Simulation summary

Formula  Space group  Functional  Volume [Å^3/atom]  measured
wurtzite mercury(II) sulfide  -  PET-MAD-S 1.6 (machine-learned potential)  26.2  HgS (F-43m): volume 25.05 Å³/atom (diffraction)
ordered Sn0.5Si0.25Ge0.25  Imm2, no. 44  GGA-PBE  28.8  -
InGaAl2S6  R3  GGA-PBE  19.1  -
ordered HgAl0.5In1.5Se4  C2, no. 5  PET-OMAD-S (machine-learned potential)  27.3  -
B2 AlPt  Pm-3m  EAM (force field)  15.4  -
ordered PbTe0.25S0.25Se0.5  P4mm, no. 99  GGA-PBEsol  29.3  -
ordered Sr0.5Ca0.5TiO3  I-42m, no. 121  rigid-ion Morse (force field)  11.7  -
ordered Cd0.6Zn0.4S0.6Te0.4  P1, no. 1  PET-OMAD-S (machine-learned potential)  25.6  -
K4PbO4  P-1  AM05  21.1  volume 20.79 Å³/atom (diffraction)
ordered CuIn0.5Al0.5O2  P-3m1, no. 164  SevenNet-l3i5 (machine-learned potential)  12.1  -
α-quartz-type GaAsO4  P3121  r²SCAN  13.8  volume 13.61 Å³/atom (173 K, diffraction)
rhombohedral scandium(III) fluoride  R-3c, no. 167  DFT-LDA  15.7  ScF3 (Pm-3m): volume 16.15 Å³/atom (300 K, diffraction)
Na4 O6 Sn1 Ti1  C2, no. 5  GGA-PBEsol  11.6  -
S2 Tl1 Y1  R-3m, no. 166  GGA-PBEsol  25.0  -
P2 S3 Y4  P-6m2, no. 187  GGA-PBEsol  23.8  -
ordered MgSi0.5Ge0.5O3  R3, no. 146  GGA-PBE  9.4  -
yttrium dialuminide (YAl2)  I4_1/amd, no. 141  GGA-PBE  20.3  -
In3GaN4  P-43m  GFN1-xTB (tight binding)  16.1  -
ordered NiGe0.5Si0.5  Pmn2_1, no. 31  GGA-PBE  13.0  -
lutetium(III) nitride (LuN)  Fm-3m, no. 225  DFT-LDA  12.7  volume 13.53 Å³/atom (diffraction)
Si2GeC  P-4m2  PW91  15.3  -
Ge1 Hf1 Ni1  F-43m, no. 216  GGA-PBE  16.8  -
ordered W0.5Mo0.5SSe  Cm, no. 8  DFT-LDA  18.3  -
ordered Hf0.5Zr0.5C  P4/mmm, no. 123  r²SCAN  12.8  -
A-type dieuropium trioxide  -  GGA-PBE  14.7  Eu2O3 (Ia-3): volume 16.05 Å³/atom (diffraction)
W2Mo3  C2/m  MACE-MPA-0 (machine-learned potential)  15.8  -
Ge1 Si8 Sn3  P1, no. 1  PET-OMat-S (machine-learned potential)  24.0  -
bct Si  I4/mmm  DFT-LDA  20.9  Si (Fd-3m): volume 20.02 Å³/atom (diffraction)
Ag1 Li1 S1  P4_2/mmc, no. 131  PBEsol+D3  17.1  -
C3 Ge3 Si4 Sn2  Cm, no. 8  PET-OMat-S (machine-learned potential)  17.4  -
W2CrMoO12  Pmm2  MACE-MPA-0 (machine-learned potential)  14.2  -
zirconium sulfocarbide MAX phase  -  GGA-PBEsol  15.0  volume 15.12 Å³/atom (diffraction)